trigonal Zr₂HfN₃ in P-3m1, No. 164, (10-10) surface, 5.5 Å thick film
functional: r²SCAN+rVV10
vacuum work function: 3.84 eV

MnBi2Te4, neutral Bi-on-Mn antisite in a sheet, 28-atom cell
functional: GGA-PBE
vacuum work function: 3.11 eV

MoNi4 in I4/m, (110) surface, 4.1 Å film
functional: vdW-DF2
vacuum work function: 4.51 eV

alpha-titanium in P6₃/mmc, No. 194, (0001) surface, 13.9 Å thick film
functional: GGA-PBE
vacuum work function: 4.39 eV
measured: work function 4.45 eV ((0001) face)

orthorhombic Al₂Pt₂Co in Imm2, No. 44, (0 1 0) surface, 7.4 Å thick film
functional: GGA-PBE
vacuum work function: 4.74 eV

1T-vanadium ditelluride in P-3m1, No. 164, two-dimensional structure, 2-layer slab
functional: r²SCAN+D3(BJ)
vacuum work function: 4.99 eV
measured: VTe2 (P-3m1): work function 4.7 eV (film, 1 layer, (001) face, 300 K, synchrotron photoemission)

InBi in P4/nmm, (001) surface, 14.7 Å film
functional: revPBE
vacuum work function: 4.25 eV

cubic TiTa in Pm-3m, No. 221, (1 1 0) surface, 11.6 Å thick film
functional: GGA-PBE
vacuum work function: 4.54 eV